Task: estimate the PET-OMAD-S (machine-learned potential) result for Si7C (space group I-42m, No. 121) (remark: without LO-TO splitting).
Answer: highest optical phonon frequency at Γ 684 cm⁻¹

Task: estimate the HSE06 hybrid DFT result for Ni3Co (space group Pm-3m, No. 221) (lattice parameters set to Ni3Sn values) (remark: doubtful: the run may have ended in a false, metastable or unconverged electronic or spin state; without LO-TO splitting).
Answer: highest optical phonon frequency at Γ 228 cm⁻¹

Q: What does SevenNet-l3i5 (machine-learned potential) give for cesium niobate (space group R3m, No. 160) (remark: without LO-TO splitting)?
A: The highest optical phonon frequency at Γ is 640 cm⁻¹.

Q: What does HSE06 hybrid DFT give for ScInW2N6 (space group Pm, No. 6) (-3% biaxial (100) strain at constant perpendicular cell length) (remark: without LO-TO splitting)?
A: The highest optical phonon frequency at Γ is 1042 cm⁻¹.

Task: estimate the PET-OMAD-S (machine-learned potential) result for cadmium diarsenide (space group I4_122, No. 98) (-0.8% uniaxial deformation along [001]) (remark: without LO-TO splitting).
Answer: highest optical phonon frequency at Γ 248 cm⁻¹

Task: estimate the DFT (PBEsol) result for chalcopyrite zinc silicon arsenide (external pressure of 1.5 GPa) (remark: without LO-TO splitting).
Answer: highest optical phonon frequency at Γ 399 cm⁻¹

Task: estimate the r2SCAN meta-GGA result for AgCdIrH6 (space group F-43m, No. 216) (remark: without LO-TO splitting).
Answer: highest optical phonon frequency at Γ 2125 cm⁻¹

Task: estimate the HSE06 hybrid DFT result for MgTaIr2 (space group Pmmm, No. 47) (remark: without LO-TO splitting).
Answer: highest optical phonon frequency at Γ 359 cm⁻¹

Task: estimate the DFT (PBEsol) result for AlB2-type titanium diboride (space group P6/mmm, No. 191) (under biaxial strain of -1.2% in the (10-10) plane) (remark: without LO-TO splitting).
Answer: highest optical phonon frequency at Γ 930 cm⁻¹

Q: What does r2SCAN meta-GGA give for T′-La2PdO4 (space group I4/mmm) (on the lattice of La2CuO4) (remark: without LO-TO splitting)?
A: The highest optical phonon frequency at Γ is 611 cm⁻¹.

Task: estimate the optB88-vdW result for Rb2SrCdCl6 (space group Fm-3m, No. 225) (remark: without LO-TO splitting).
Answer: highest optical phonon frequency at Γ 293 cm⁻¹

Task: estimate the DFT (PBEsol) result for silver aluminum telluride (space group R-3m, No. 166) (remark: without LO-TO splitting).
Answer: highest optical phonon frequency at Γ 309 cm⁻¹

Q: What does B3LYP give for Li2SiSe3 (space group Imm2, No. 44) (remark: without LO-TO splitting)?
A: The highest optical phonon frequency at Γ is 467 cm⁻¹.

Task: estimate the PET-OMAD-S (machine-learned potential) result for Cs2NaInCl6 (space group Fm-3m) (on the lattice of Cs2AgInCl6) (remark: without LO-TO splitting).
Answer: highest optical phonon frequency at Γ 294 cm⁻¹
In experiments on unstrained Cs2NaInCl6 (Fm-3m), the highest zone-centre phonon is 294.6 cm⁻¹ (single crystal, Raman spectroscopy).

Task: estimate the DFT (PBEsol) result for Cd2Zn3SSe4 (space group R3m, No. 160) (remark: without LO-TO splitting).
Answer: highest optical phonon frequency at Γ 315 cm⁻¹

Q: What does DFT-LDA give for B1 indium monoselenide (remark: without LO-TO splitting)?
A: The highest optical phonon frequency at Γ is 106 cm⁻¹.
In the lab, InSe (gamma (layered), R3m) shows a highest zone-centre phonon of 227 cm⁻¹ (Raman).

Task: estimate the BEEF-vdW result for TiCu3 (space group P4/mmm, No. 123) (remark: without LO-TO splitting).
Answer: highest optical phonon frequency at Γ 247 cm⁻¹

Q: What does DFT (PBEsol) give for Nb2Ti2C3 (space group R3m, No. 160) (remark: without LO-TO splitting)?
A: The highest optical phonon frequency at Γ is 661 cm⁻¹.

Task: estimate the DFT-LDA result for InGa3P4 (space group P3m1, No. 156) (remark: without LO-TO splitting).
Answer: highest optical phonon frequency at Γ 387 cm⁻¹

Q: What does EAM (force field) give for Mo3Co3Al2 (space group R32, No. 155) (external pressure of 12 GPa) (remark: without LO-TO splitting)?
A: The highest optical phonon frequency at Γ is 353 cm⁻¹.

Task: estimate the PET-OMAD-S (machine-learned potential) result for MgCd2Se3 (space group Cmc2_1, No. 36) (under biaxial strain of -1% in the (001) plane) (remark: without LO-TO splitting).
Answer: highest optical phonon frequency at Γ 279 cm⁻¹

Task: estimate the SOGGA result for PbGe8Si3 (space group P3m1, No. 156) (sheared by +2.25% between the [1-100] and [11-20] axes) (remark: without LO-TO splitting).
Answer: highest optical phonon frequency at Γ 383 cm⁻¹

Q: What does DFT (PBEsol) give for Hf2Pt3 (space group I4/mmm, No. 139) (remark: without LO-TO splitting)?
A: The highest optical phonon frequency at Γ is 174 cm⁻¹.

Task: estimate the r2SCAN meta-GGA result for Hf6NiGe2 (space group P-62m) (+1% uniaxial strain along [0001], other dimensions held) (remark: without LO-TO splitting).
Answer: highest optical phonon frequency at Γ 221 cm⁻¹

Task: estimate the r²SCAN+rVV10 result for TiZrTaSe6 (space group P3m1, No. 156) (remark: without LO-TO splitting).
Answer: highest optical phonon frequency at Γ 303 cm⁻¹

Task: estimate the SevenNet-0 (machine-learned potential) result for CdB2GeO6 (space group R-3) (remark: without LO-TO splitting).
Answer: highest optical phonon frequency at Γ 1186 cm⁻¹

Task: estimate the SG4 result for In3GaP2Sb2 (space group Cm, No. 8) (external pressure of 3 GPa) (remark: without LO-TO splitting).
Answer: highest optical phonon frequency at Γ 338 cm⁻¹

Q: What does DFT-LDA give for AuIrTe2 (space group R-3m, No. 166) (remark: without LO-TO splitting)?
A: The highest optical phonon frequency at Γ is 231 cm⁻¹.

Task: estimate the MACE-MPA-0+D3(BJ) (machine-learned potential) result for Na2PtS2 (space group Immm) (remark: without LO-TO splitting).
Answer: highest optical phonon frequency at Γ 335 cm⁻¹

Q: What does r2SCAN meta-GGA give for CdSnF6 (space group P312, No. 149) (lattice parameters set to MgSnF6 values) (remark: without LO-TO splitting)?
A: The highest optical phonon frequency at Γ is 644 cm⁻¹.

Task: estimate the r2SCAN meta-GGA result for Ag2AlGaSSe3 (space group P1, No. 1) (remark: without LO-TO splitting).
Answer: highest optical phonon frequency at Γ 411 cm⁻¹

Task: estimate the r2SCAN meta-GGA result for ZnMoN2 (space group P6_3mc, No. 186) (remark: without LO-TO splitting).
Answer: highest optical phonon frequency at Γ 870 cm⁻¹